According to DFT-PBE, Pd$_2$Ga (Pnma, no. 62) has a lattice parameter a of 5.580 Å, a lattice parameter b of 4.101 Å and a c-axis lattice parameter of 7.884 Å. As measured, it has a = 5.493, b = 4.064, c = 7.814 Å (diffraction, on the paper's own axes).

At the G0W0 from r2SCAN level, Zn3As2 (P42/nmc) (on the r2SCAN structure) shows a calculated direct band gap of 0.57 eV. In the lab, Zn3As2 (I41/acd) shows a band gap of 1.0 eV.

At the vdW-DF-cx level, AuCu3-type uranium trialuminide shows a formation energy of -0.1 eV atom⁻¹. When it is measured, the formation enthalpy is -105.5 kJ/mol (cubic, 298 K).

At the revPBE level, tetragonal sodium thioantimonate (remark: the highest polar mode's) shows a TO(Γ) frequency of 370 cm-1.

At the MS2 level, Ti2InC (P63/mmc) shows an effective isotropic shear modulus μ of 108 GPa, an E$_{iso}$ of 258 GPa, an orientation-averaged Poisson's ratio of 0.196, an elastic stiffness c11 of 310 GPa, an elastic stiffness c12 of 71.5 GPa and an elastic stiffness c13 of 60.9 GPa.

According to revPBE+D3, auricupride (Cu$_3$Au) has an atomic volume of 13 Å3/atom. As measured, it has a volume of 13.08 Å³/atom (diffraction).

At the rev-vdW-DF2 level, cubic iron germanide shows a formation energy of -0.1 eV atom⁻¹.

At the DFT-PBEsol level, BaSO$_4$ (barium sulfate) (Pnma, no. 62) shows an atomic volume of 14 Å3/atom. In experiments on BaSO4 (Pnma), the volume is 14.44 Å³/atom (diffraction).